Calculated properties

| crystal | space group | system | theory | remark | result | lab value |
|---|---|---|---|---|---|---|
| WC-type NbN | - | - | DFT (r2SCAN) | without LO-TO splitting | ω_max(Γ) 534 1/cm | - |
| TiMnRhSn | F-43m | - | hybrid DFT (HSE06) | without LO-TO splitting | ω_max(Γ) 262 1/cm | - |
| In2BSb3 | P3m1 | - | r2SCAN+SOC | - | enthalpy of formation 0.21 eV/atom | - |
| BeCdZn2S4 | I-42m | - | DFT (LDA) | - | enthalpy of formation -0.90 eV/atom | - |
| Ti4ZnC2S | P-6m2 | on the lattice of V4ZnC2S | DFT (r2SCAN) | - | average DOS within approximately ±0.2 eV of the Fermi level 0.486 states/eV per atom | - |
| NiAu8 | I4/mmm | - | EAM (force field) | - | minimum optical phonon frequency ω_min at the Γ point (imaginary modes negative) 60.56 1/cm | - |
| AgAsSe | Pnma | - | DFT (r2SCAN) | - | enthalpy of formation -0.09 eV/atom | - |
| Sb2ScAlO6 | R3m | +0.75% shear strain between [1-100] and [0001] | DFT (PBEsol) | - | minimum optical phonon frequency ω_min at the Γ point (imaginary modes negative) 42.39 1/cm; ε∞ (isotropic average) 5.110; mean long-wavelength refractive index 2.261 | - |
| Li2PtGa | F-43m | - | rSCAN | - | cell volume per atom 13.6 Å^3/atom | volume = 13.97 Å³/atom (diffraction) |
| Pd5Ag | P4/mmm | - | RPA@r2SCAN | - | enthalpy of formation -0.04 eV/atom | - |
| Ni5InP | P4/mmm | - | DFT (PBEsol) | - | minimum optical phonon frequency ω_min at the Γ point (imaginary modes negative) 129.8 1/cm; ab-plane electron-phonon resistivity at 300 K 13.52 μΩ·cm; phonon-limited electrical resistivity ρc at 300 K 8.667 μΩ·cm; electron-phonon coupling constant λ 0.090; mean free path le of conduction electrons at 300 K 23.86 nm | - |
| LaHBrI | R3m | at 2 GPa | SevenNet-l3i5+D3(BJ) (machine-learned potential) | without LO-TO splitting | ω_max(Γ) 1087 1/cm | - |
| AgAlS2 | R-3m | -3.6% uniaxial strain along [1-100], other dimensions held | DFT (r2SCAN) | - | theoretical direct band gap 2.274 eV | unstrained AgAlS2 (chalcopyrite, I-42d): band gap = 3.13 eV |
| zinc-blende ZnS | F-43m | +1.6% biaxial strain in the (110) plane | DFT (r2SCAN) | - | cell volume per atom 20.0 Å^3/atom | unstrained ZnS (F-43m): volume = 20.51 Å³/atom (diffraction) |
| WRe3S6Te2 | P3m1 | - | optB86b-vdW | - | average DOS within approximately ±0.4 eV of the Fermi level 0.595 states/eV per atom; spin polarisation of the electronic states near the Fermi level 5.84 %; largest single-site spin moment (m_max) 0.293 μB | - |
| Ga4PAs2Sb | P-42m | - | DFT (LDA) | - | cell volume per atom 23.0 Å^3/atom | - |
| LiAgCu | Imm2 | - | DFT (r2SCAN) | doubtful | mean carrier speed at the Fermi energy 9.629 10⁵ m/s | - |
| RbCdSbBr2Cl4 | C2 | - | DFT (PBEsol) | - | ε∞ (isotropic average) 3.374; mean long-wavelength refractive index 1.837 | - |
| CdZn3Se3Te | Pmm2 | - | HISS | - | theoretical band gap 2.16 eV | - |
| TlInTe2 | I-4m2 | on the lattice of CsInTe2 | evGW0@r2SCAN | - | theoretical direct band gap 1.309 eV | - |
| YHf2N3 | P-3m1 | - | hybrid DFT (HSE06) | - | cell volume per atom 12.4 Å^3/atom | - |
| Ga3AlP2Sb2 | R3m | +1.2% uniaxial strain along [11-20] | DFT (PBEsol) | - | cell volume per atom 24.5 Å^3/atom | - |
| Co2Si | P63/mmc | - | DFT (LDA) | - | enthalpy of formation -0.52 eV/atom | Co2Si (Pnma): formation enthalpy = -115 kJ/mol (298 K) |
| Ga5N2As2Sb | R3m | -1% biaxial strain in the (0001) plane | SevenNet-0 (machine-learned potential) | - | strain energy Es 1.180 meV per atom; direction-averaged in-plane stress σip (positive for tension) -0.910 GPa | - |
| CdZnTe2 | R3m | - | DFT (LDA) | doubtful: it includes the strain energy of another functional's geometry | enthalpy of formation -0.33 eV/atom | - |
| Ni9CuAg2 | C2/m | - | HSEsol | doubtful: the cell isn't fully relaxed | total magnetic moment per atom 0.68 Bohr magnetons per atom | - |
| Pb2Sn2SeSTe2 | Pm | - | DFT (r2SCAN) | without LO-TO splitting | ω_max(Γ) 176 1/cm | - |
| Ge2TeS2Se | Cm | - | HSE06+D3(BJ) | - | theoretical band gap 1.58 eV | - |
| BaPb2O3 | Immm | - | DFT (r2SCAN) | - | cell volume per atom 18.9 Å^3/atom | - |
| Zr3Sn | Pm-3m | - | DFT (PBEsol) | - | cell volume per atom 21.5 Å^3/atom | Zr3Sn (Pm-3n): volume = 22.31 Å³/atom (diffraction) |
| Sn3Si7 | I-4m2 | - | DFT (PBEsol) | - | minimum optical phonon frequency ω_min at the Γ point (imaginary modes negative) 29.60 1/cm | - |
| NdInOSe2 | P4/nmm | at 1.5 GPa | BEEF-vdW | - | average DOS within approximately ±0.2 eV of the Fermi level 0.913 states/eV per atom; spin polarisation of the electronic states near the Fermi level 98.90 %; largest single-site spin moment (m_max) 2.923 μB | - |